Simulation summary

formula; symmetry; system; method; remark; result; experimental value
VZrSr2O6; P4/mmm; -; PBE; -; energy of formation -2.95 eV/atom; -
WMo3S6Te2; Imm2; +1.5% biaxial strain in the (010) plane; r²SCAN+rVV10; -; hole mass (harmonic mean over directions) 0.872 m_e; -
PtFe3; P4/mmm; on the lattice of Fe3Co; LDA; -; calculated band gap 0.00 eV; -
MnAgKS2; I-4m2; -; PET-OMat-S (machine-learned potential); not the ground state; "elastic constant C44 2.27 GPa; Poisson's ratio (Hill average) 0.374; longitudinal speed of sound in a polycrystal 3.186 km/s; transverse speed of sound in a polycrystal 1.430 km/s; elastic Debye temperature 167.7 K"; -
HfNF; F-43m; -; LDA; -; volume 10.8 Å³/atom; -
I-AuBr; I41/amd; +3% biaxial strain in the (001) plane; PBE+D3(BJ); -; volume 29.2 Å³/atom; unstrained AuBr (I41/amd): volume = 27.85 Å³/atom (diffraction)
GaB2N2P; P3m1; -; r2SCAN; -; calculated smallest direct gap 1.014 eV; -
Ni2PtMn; Pmmm; +1% uniaxial strain along [001], other dimensions held; PET-OMat-S (machine-learned potential); -; "energy relative to the unstrained cell 1.163 meV/atom; uniaxial stress, positive in tension 2.885 GPa"; -